KLa₂MnO₅ [Immm, #71] (parallel (FM) spin order) was studied in DFT-HSE06 (remark: doubtful), where its calculated bandgap equals 0.7 eV.
Within HSE06+D3(BJ), W2MoS6 [P-6m2] is found to have a calculated bandgap of 1.4 eV.
When BaSrTi2O6 (alloy, Pm-3m) is measured, the band gap is 3.46 eV (film, optical absorption edge). BaSrTi₂O₆ (BST 50/50) [P4/mmm, #123] (ε_biax = +1.6% in the (001) plane) was studied in DFT-HSE06, where its calculated bandgap equals 3.1 eV.
A 2D slab of Pt₂SSe₃ (lattice fixed to that of Ge₂SSe₃) was studied in HSE03, where its calculated bandgap equals 1.7 eV.
Within DFT-HSE06, Ti2Cr [I4/mmm] (-3% biaxial strain in the (001) plane) is found to have a calculated bandgap of 0.0 eV.
Within GW (G0W0@HSE06), MgZn₂HgTe₄ [I4̄, #82] is found to have a calculated bandgap of 2.1 eV.
Within B3PW91, SrMg2P2 [I4/mmm] is found to have a calculated bandgap of 1.7 eV.
Experimentally, Li (R-3m) has a band gap of 0 eV (a metal, no gap). 9R elemental lithium [R3̄m, #166] was studied in DFT-PBEsol, where its calculated bandgap equals 0.0 eV.
Ir₅CuAl₄ [P4/mmm, #123] (-1.5% (001) biaxial strain, out-of-plane dimension fixed) was studied in DFT-HSE06, where its calculated bandgap equals 0.0 eV.
Within DFT-r2SCAN, Ba4Cu2Au [P-1] (C2/m order) is found to have a calculated bandgap of 0.0 eV.
Cs₃AlF₆ (caesium hexafluoroaluminate) [Fm3̄m, #225] was studied in DFT-HSE06, where its calculated bandgap equals 8.4 eV.
Sr3SnHf2O9 [P4/mmm] (at 1.5 GPa) was studied in HSE06@PBE, where its calculated bandgap equals 4.8 eV.